First-principles data

Calculations on zb-MnAs with MACE-MPA-0 (machine-learned potential) yield an atomic volume of 23.4 Å3/atom. In experiments on MnAs (Pnma), the volume is 16.73 Å³/atom (diffraction).

Calculations on IrPd₂NiGe₂ in P-4m2, tetragonal (uniaxially strained by -0.8% along [001]) with GGA-PBE yield an atomic volume of 14.9 Å3/atom.

Calculations on In2GaP2As in P3m1 with MACE-MPA-0 (machine-learned potential) yield an atomic volume of 25.7 Å3/atom.

Calculations on Sc3CoBC3 in Cm with PET-OMat-S (machine-learned potential) yield an atomic volume of 11.5 Å3/atom.

Calculations on 19H-SiC (uniaxially strained by +4.5% along [0001]) with GGA-PBEsol yield an atomic volume of 10.7 Å3/atom. As measured, unstrained SiC (P3m1) has a volume of 10.34 Å³/atom (diffraction).

With PBE+D3(BJ), we obtain for BiTaC₂ in P3m1, trigonal an atomic volume of 17.1 Å3/atom.

Calculations on Cd₂ZnN₂ in I4/mmm, tetragonal (uniaxially strained by +0.75% along [110]) with GGA-PBEsol yield an atomic volume of 14.5 Å3/atom.

Calculations on hcp Tc in P63/mmc with vdW-DF-cx yield an atomic volume of 14.0 Å3/atom. Experiment gives it a volume of 14.30 Å³/atom (diffraction).